| crystal | symmetry | case | functional | atomic volume [Å³ per atom] | expt. |
|---|---|---|---|---|---|
| Ga2Ru3W | P-3m1 | - | DFT-r2SCAN | 14.0 | - |
| Zr2Pt3Zn | R-3m | - | DFT-r2SCAN | 17.1 | - |
| Pt5Ir2Ni7Ta6 | C2/m | - | DFT-r2SCAN | 14.2 | - |
| AlLiC | P4/nmm | - | r2SCAN+rVV10 | 10.8 | - |
| Lu2Ba2S5 | Cmc2_1 | - | r2SCAN+rVV10 | 26.5 | - |
| L21 SnNbNi2 | - | - | DFT-PBE | 14.9 | volume = 14.58 Å³/atom (diffraction) |
| Pb2CoTeO6 | C2/m | - | DFT-r2SCAN | 12.9 | Pb2CoTeO6 (Fm-3m): volume = 12.82 Å³/atom (diffraction) |
| lithium orthoplumbate | P-43m | - | DFT-HSE06 | 10.6 | Li4PbO4 (Cmcm): volume = 10.99 Å³/atom (diffraction) |
| Nb2ZrCuS6 | P6_3/mcm | no spin | r2SCAN+rVV10 | 18.0 | - |
| Bi2LuO4I | P4/mmm | - | DFT-r2SCAN | 18.2 | volume = 17.89 Å³/atom (diffraction) |
| Al2Fe3Si4 | Cmcm | - | DFT-r2SCAN | 12.2 | volume = 12.81 Å³/atom (293 K, diffraction) |
| SnLaLi | P6_3/mmc | - | DFT-r2SCAN | 27.0 | - |
| CsGeF5 | C222_1 | - | DFT-PBE | 19.1 | - |
| InMnY | Pnma | - | DFT-r2SCAN | 23.5 | - |
| Al2CaSe4 | R-3m | - | r2SCAN+rVV10 | 25.7 | - |
| Mn5Fe2ZnC2 | Immm | - | DFT-r2SCAN | 12.1 | - |